We ran PET-OMAD-S (machine-learned potential) on CaCu$_2$In (Fm$\bar{3}$m, #225) and found that its bulk modulus is 69 GPa.

We ran HSE on MgGa2 (R-3m) and found that its lowest optical phonon at the zone centre (negative if imaginary) is 126.8 cm⁻¹.

We ran r²SCAN on monoclinic ordered Sr0.5Ca0.5YAu2Zn2 (C2/m, monoclinic) (-1.2% (001) biaxial strain) and found that its lowest optical phonon at the zone centre (negative if imaginary) is 45.82 cm⁻¹.

When MgVO3 (Cmcm) (-3% uniaxial strain along [001]) is calculated with SCAN+rVV10, the net magnetic moment is 0.20 μB/atom.

When CdInAsS (R3m, #160) is calculated with r²SCAN, the volume is 27.1 Å³/atom.

When TiSi2C3 (P3m1) is calculated with RS-DDH, the computed band gap is 1.79 eV.

We ran GGA-PBEsol on LaSe$_2$ (Immm, #71) (+0.75% isotropic strain within the (010) plane) (remark: doubtful) and found that its static dielectric constant is 16.0.

We ran WC on half-Heusler ScNiBi (F-43m) and found that its computed band gap is 0.18 eV.

We ran Stillinger-Weber (force field) on Cd$_3$ZnSeTe$_3$ (R3m, #160) (-1.5% isotropic strain within the (10$\bar{1}$0) plane) and found that its lowest optical phonon at the zone centre (negative if imaginary) is 39.51 cm⁻¹.

When CsK$_2$Rb$_2$F$_5$ (C2/m, #12) is calculated with PBEsol+D3(BJ), the formation energy is -3.04 eV/atom.

We ran rev-vdW-DF2 on SnPb$_2$ZnSeTe$_3$ (Pm, #6) and found that its hole mass (harmonic mean over directions) is 0.172 m_e.

We ran r²SCAN on Zr$_2$Pd (I4/mmm, #139) (fixed Ti$_2$Pd cell) and found that its density of states within about 0.2 eV of the Fermi level is 0.546 states/eV per atom and its mean Fermi velocity is 4.954 10⁵ m/s.

When SiC (P4$_2$/mnm, #136) (+1.6% isotropic strain within the (001) plane) is calculated with WC, the energy relative to the unstrained cell is 7.085 meV/atom and the mean in-plane stress, positive in tension is 7.163 GPa.

We ran GGA-PBEsol on LiBaAgVSe$_4$ (I$\bar{4}$, #82) and found that its transverse speed of sound in a polycrystal is 1.599 km/s and its elastic Debye temperature is 183.1 K.

We ran vdW-DF-cx on Ni2GaAl (P4/mmm) and found that its volume is 11.9 Å³/atom.

We ran r²SCAN on PtSi (P4/nmm, #129) and found that its formation energy is -0.62 eV/atom. Measurements on PtSi (Pnma) find a formation enthalpy of -120 kJ/mol, or -0.62 eV/atom (298.15 K).

When In$_2$Ga$_3$As$_5$ (I$\bar{4}$m2, #119) is calculated with AM05 (remark: doubtful: it includes the strain energy of another functional's geometry), the formation energy is -0.28 eV/atom.

We ran HSE on PbSi$_3$CGe$_3$ (Amm2, #38) and found that its formation energy is 0.53 eV/atom.

We ran r²SCAN on Cs$_3$AgO$_2$ (Ibam, #72) and found that its computed band gap is 1.83 eV.

We ran GGA-PBEsol on TiRuIrAl (F$\bar{4}$3m, #216) and found that its formation energy is -0.98 eV/atom.

We ran SCAN on K4Li4SeSTe2 (I4mm, tetragonal) (remark: doubtful) and found that its hole mass (harmonic mean over directions) is 0.812 m_e.

When YIn$_2$Ga$_2$N$_5$ (Imm2, #44) is calculated with r²SCAN (remark: without LO-TO splitting), the highest zone-center phonon frequency is 650 cm-1.

When ScV$_3$O$_6$ (R3, #146) is calculated with OFR2, the density of states within about 0.4 eV of the Fermi level is 0.508 states/eV per atom, the spin polarisation near the Fermi level is 98.12 % and the largest spin moment on one atom is 1.877 μB.

When spinel CdIn$_2$O$_4$ (Fd$\bar{3}$m, #227) (-2.4% isotropic strain within the (111) plane) is calculated with r²SCAN (remark: without LO-TO splitting), the highest zone-center phonon frequency is 625 cm-1.